Calculated properties

Formula & Space group & Theory & Remark & Result & measured \\
\hline
Ga3As2Bi & I-4m2 & LDA & - & shear modulus (Hill average) 34.27 GPa; Young's modulus (Hill average) 86.72 GPa; elastic constant C11 112.2 GPa; elastic constant C12 29.09 GPa; elastic constant C13 44.30 GPa; elastic constant C33 94.60 GPa & - \\
Hg3Zn3TeS2Se3 & P31m & PBE & - & shear modulus (Hill average) 18.24 GPa; Young's modulus (Hill average) 48.57 GPa; elastic constant C11 70.53 GPa; elastic constant C12 37.60 GPa; elastic constant C13 31.25 GPa; elastic constant C33 92.60 GPa & - \\
LaScRu2O6 & R3 & MACE-MPA-0 (machine-learned potential) & - & shear modulus (Hill average) 32.75 GPa; Young's modulus (Hill average) 91.39 GPa; elastic constant C11 233.9 GPa; elastic constant C12 158.5 GPa; elastic constant C13 136.8 GPa; elastic constant C33 129.3 GPa & - \\
SnZnSe2 & I4/mcm & PET-OMAD-S (machine-learned potential) & doubtful & shear modulus (Hill average) 8.41 GPa; Young's modulus (Hill average) 24.17 GPa; highest zone-centre vibration of the computed cell 119.0 cm⁻¹; Poisson's ratio (Hill average) 0.437 & - \\
CaMg2As2 & P-3m1 & PBE & - & shear modulus (Hill average) 35.88 GPa; Young's modulus (Hill average) 86.94 GPa; elastic constant C11 101.9 GPa; elastic constant C12 33.07 GPa; elastic constant C13 24.75 GPa & - \\
InGa2Sb3 & Imm2 & LDA & doubtful & shear modulus (Hill average) 26.76 GPa; Young's modulus (Hill average) 68.57 GPa; Poisson's ratio (Hill average) 0.281; Vickers hardness (empirical estimate) 4.041 GPa; longitudinal speed of sound in a polycrystal 3.900 km/s; transverse speed of sound in a polycrystal 2.152 km/s & - \\
MgHg2S2Se & P3m1 & PET-OMAD-S (machine-learned potential) & - & shear modulus (Hill average) 13.69 GPa; Young's modulus (Hill average) 37.84 GPa; elastic constant C11 78.78 GPa; elastic constant C12 45.64 GPa; elastic constant C13 38.86 GPa; elastic constant C33 79.44 GPa & - \\
titanium (Ti) & Im-3m & PET-OMat-S (machine-learned potential) & doubtful: the cell is unstable against strain in DFT & shear modulus (Hill average) 13.35 GPa; Young's modulus (Hill average) 38.23 GPa; Poisson's ratio (Hill average) 0.432 & shear modulus = 15.3 GPa (β (bcc), 1273 K, average computed from measured single-crystal constants); Ti (hcp, P63/mmc): Young's modulus = 116 GPa (293 K), Poisson's ratio = 0.33 \\
CsYHf2O6 & P4/mmm & PET-OMat-S (machine-learned potential) & - & shear modulus (Hill average) 83.59 GPa; Young's modulus (Hill average) 213.7 GPa; elastic constant C11 290.0 GPa; elastic constant C12 92.14 GPa; elastic constant C13 82.37 GPa; elastic constant C33 355.9 GPa & - \\
molybdenum tetraboride (MoB4) & Immm & MACE-MPA-0 (machine-learned potential) & - & shear modulus (Hill average) 211.0 GPa; Young's modulus (Hill average) 503.3 GPa; highest zone-centre vibration of the computed cell 833.4 cm⁻¹; Poisson's ratio (Hill average) 0.193; longitudinal speed of sound in a polycrystal 10.18 km/s; transverse speed of sound in a polycrystal 6.281 km/s & - \\
VWGe2Si2 & Amm2 & PET-OMat-S (machine-learned potential) & - & shear modulus (Hill average) 124.5 GPa; Young's modulus (Hill average) 298.7 GPa; Poisson's ratio (Hill average) 0.200; longitudinal speed of sound in a polycrystal 6.258 km/s; transverse speed of sound in a polycrystal 3.833 km/s; elastic Debye temperature 519.6 K & - \\
TiMo & Pm-3m & EAM (force field) & - & shear modulus (Hill average) 85.55 GPa; Young's modulus (Hill average) 221.2 GPa; energy relative to the Cmmm structure 61.55 meV/atom & - \\
Y2GeHfO7 & Cm & MACE-MPA-0 (machine-learned potential) & - & shear modulus (Hill average) 35.90 GPa; Young's modulus (Hill average) 97.15 GPa; Poisson's ratio (Hill average) 0.353; longitudinal speed of sound in a polycrystal 5.482 km/s; transverse speed of sound in a polycrystal 2.614 km/s; elastic Debye temperature 350.8 K & - \\
wurtzite aluminum nitride & P6_3mc & PBEsol & - & shear modulus (Hill average) 120.3 GPa; Young's modulus (Hill average) 300.8 GPa; elastic constant C11 380.6 GPa; elastic constant C12 135.9 GPa; elastic constant C13 106.1 GPa & shear modulus = 131 GPa (ceramic, average over several tests, plate impact tests), Young's modulus = 340 GPa, C11 = 410 GPa (wurtzite, 300 K), C12 = 140 GPa, C13 = 98.9 GPa (single crystal, 300 K) \\
PbSi5C3Ge3 & P3m1 & PET-OMat-S (machine-learned potential) & - & shear modulus (Hill average) 51.23 GPa; Young's modulus (Hill average) 129.5 GPa; elastic constant C11 147.5 GPa; elastic constant C12 53.55 GPa; elastic constant C13 54.40 GPa; elastic constant C33 212.2 GPa & - \\
HfTaCSi & R3m & MACE-MPA-0 (machine-learned potential) & - & shear modulus (Hill average) 58.67 GPa; Young's modulus (Hill average) 156.2 GPa; elastic constant C11 290.3 GPa; elastic constant C12 125.3 GPa; elastic constant C13 111.2 GPa; elastic constant C33 168.3 GPa & - \\